Computed values

Ge<sub>4</sub>N<sub>4</sub>SO (Cm)
functional: HSE06 hybrid DFT
calculated smallest direct gap: 3.812 eV

NbRu (P4/mmm), ε_[110] = +1.2%, uniaxial
functional: DFT (PBEsol)
lattice constant a: 3.037 Å
lattice constant c: 3.355 Å
density: 10.41 g/cm³
mean distance to the nearest neighbour: 2.710 Å
shortest distance from Ru to its first shell of neighbours: 2.710 Å
longest distance from Ru to its first shell of neighbours: 3.355 Å
experiment: unstrained NbRu (P4/mmm): a = 3, c = 3.38 Å (diffraction)

LaLuO3 (P3m1), -0.8% biaxial strain in the (0001) plane
functional: SevenNet-0 (machine-learned potential)
lowest optical phonon at the zone centre (negative if imaginary): 89.47 cm⁻¹

Li<sub>4</sub>ClI<sub>3</sub> (P3m1)
functional: MACE-MPA-0+D3(BJ) (machine-learned potential)
bulk modulus: 16 GPa

Mg<sub>7</sub>V (Fm-3m)
functional: r²SCAN+rVV10
remark: not the ground state; doubtful: it includes the strain energy of another functional's geometry
formation energy: 0.14 eV per atom

SrBaRhO<sub>4</sub> (I4mm), biaxial ε<sub>∥</sub> = +1.2%, (001) plane
functional: DFT (PBEsol)
energy relative to the unstrained cell: 3.563 meV/atom
mean in-plane stress, positive in tension: 3.252 GPa

Ti<sub>3</sub>AlC (Pm-3m)
functional: DFT (PBE)
density of states within about 0.2 eV of the Fermi level: 0.605 states/eV per atom

Ge<sub>2</sub>BiGaS<sub>5</sub> (P3m1)
functional: SCAN
remark: doubtful: it includes the strain energy of another functional's geometry
formation energy: -0.30 eV per atom